| compound | symmetry | system | theory | remark | result | experimental value |
|---|---|---|---|---|---|---|
| Ba₂Ca₇ | P3̄1m, No. 162 | (101̄1) face, 10.1 Å film | LDA | - | density of states N(E) averaged over approximately EF ± 0.2 eV 1.591 states/eV per atom | - |
| Sr₂AlO₄ | I4/mmm, No. 139 | - | SevenNet-l3i5 (machine-learned potential) | - | enthalpy of formation -2.7 eV/atom | - |
| W₃MoCr₂ | P4/mmm, No. 123 | (110) face, 6.5 Å film | PET-OMat-S (machine-learned potential) | - | surface energy per unit area 3.1 J/m² | - |
| Mg₃RhCu₂ | P4/mmm, No. 123 | - | PET-OMAD-S (machine-learned potential) | - | enthalpy of formation -0.2 eV/atom | - |
| Pb₂HfRuO₆ | I4/m, No. 87 | (100) face, 11.3 Å film | r²SCAN | - | mean NN distance 2.071 Å; vertical distance between the film's topmost and bottommost nuclei 10.93 Å; smallest interatomic separation 1.781 Å | - |
| Sn2Si7C | R3m | B substituting for C, 1 in 4 | N12 | - | density of states N(E) averaged over approximately EF ± 0.4 eV 0.081 states/eV per atom | - |
| Hg₄BiS₂Cl₅ | P2₁, No. 4 | cadmium atom occupying a mercury lattice site (CdHg) (site 2 of 4), 1 in 8 | HSE06 | - | theoretical widest gap in the density of states around EF 3.160 eV; theoretical HOMO-LUMO gap 3.160 eV | undoped Hg4BiS2Cl5 (P21): band gap 2.52 eV (powder, diffuse reflectance) |
| La2Pt3Zn2 | P21/m | - | r²SCAN | - | a-axis length 4.132 Å; unit cell dimension b 7.473 Å; unit-cell parameter c 9.739 Å | - |
| TiSn₃S₈ | C2/m, No. 12 | - | M06-2X | - | theoretical widest gap in the density of states around EF 3.396 eV; theoretical HOMO-LUMO gap 3.396 eV | - |
| Sc2TiZnN | P4/mmm | neutral H interstitial, 30-atom cell, from the pure elements | WC | doubtful: it includes the strain energy of another functional's geometry | formation energy E_f -0.7 eV | - |
| CaMg₆Zn₆ | P6/mmm, No. 191 | (101̄1) face, 8.4 Å film | GAM | - | E_vac − EF 3.7 eV | - |
| hexagonal lanthana | P3̄m1, No. 164 | germanium atom occupying an oxygen lattice site (GeO) (6-fold site), 1 in 18 | DD-RSH-CAM | doubtful: the run may have ended in a false, metastable or unconverged electronic or spin state | theoretical widest gap in the density of states around EF 1.417 eV; theoretical HOMO-LUMO gap 0.000 eV; largest on-site spin moment 0.714 Bohr magnetons | undoped La2O3 (P-3m1): band gap 5.5 eV (optical edge) |